CuTi2Ge (space group P4/mmm, #123), +1% biaxial strain in the (001) plane / optPBE-vdW / volume per atom: 15.2 Å^3/atom
NaGeP (space group R3m, #160) / N12 / elastic stiffness c13: 15.19 GPa / elastic stiffness c33: 63.85 GPa / elastic stiffness c44: 16.43 GPa / Poisson's ratio (Voigt–Reuss–Hill average): 0.226 / longitudinal sound velocity v_l (polycrystalline): 4.912 km s⁻¹ / polycrystalline shear wave velocity: 2.922 km s⁻¹
Ga4InCd (space group I-4m2, #119) / SCAN+rVV10 / DOS within ~0.4 eV of E_F: 0.354 states/eV per atom
Mo3Ti3Ge2Si (space group P-62m, #189), -2% uniaxial strain along [0001] / DFT (PBEsol) (remark: without LO-TO splitting) / top zone-centre optical mode: 458 cm-1
zinc orthosilicate (space group I-42m, #121) / rigid-ion Morse (force field) / lowest ω_opt(Γ) (< 0 if imaginary): 190.8 cm-1
TiCdBr6 (space group R-3, #148) / r2SCAN meta-GGA / average electron effective mass: 1.28 m_0
alpha-Ti (space group P63/mmc), +1% biaxial strain in the (10-10) plane / GFN1-xTB (tight binding) / volume per atom: 18.5 Å^3/atom [measured: unstrained Ti (P63/mmc): volume 17.66 Å³/atom (diffraction)]
GaCdPt2 (space group P4/mmm, #123) / PET-OMat-S (machine-learned potential) / B_0: 146 GPa
Ba4CdTe5 (space group I4/mmm) / DFT (PBEsol) / lowest ω_opt(Γ) (< 0 if imaginary): -81.03 cm-1
dimercury difluoride (space group I4/mmm, #139), at 4 GPa / r2SCAN+D3(BJ) / calculated minimum direct energy gap: 2.871 eV
W4Pt (space group R-3m) / PET-MAD-S 1.6 (machine-learned potential) / VRH shear modulus G: 97.49 GPa / VRH-averaged elastic modulus E: 262.1 GPa / elastic stiffness c11: 456.5 GPa / elastic stiffness c12: 240.6 GPa / elastic stiffness c13: 153.1 GPa / elastic stiffness c33: 518.4 GPa
ordered Cs0.5K0.5CdAs0.75P0.25 (space group Cm, #8) / DFT (PBEsol) / B_0: 29 GPa
ordered Cu2HgSi0.5Ge0.5S4 (space group Pm, #6) / SevenNet-l3i5 (machine-learned potential) / lowest ω_opt(Γ) (< 0 if imaginary): 35.10 cm-1
GeSn (space group Pmma) / HSE06 hybrid DFT / calculated band-gap energy: 0.00 eV
Co3FeCa2Si2P2 (space group C2, #5), +1.2% biaxial strain in the (001) plane / HSE06 hybrid DFT / volume per atom: 14.4 Å^3/atom
Mg3CaH4As4 (space group P2, #3) / r2SCAN meta-GGA (remark: doubtful: it relaxed to a cell whose proportions differ from the given one's by over 8%) / B_0: 28 GPa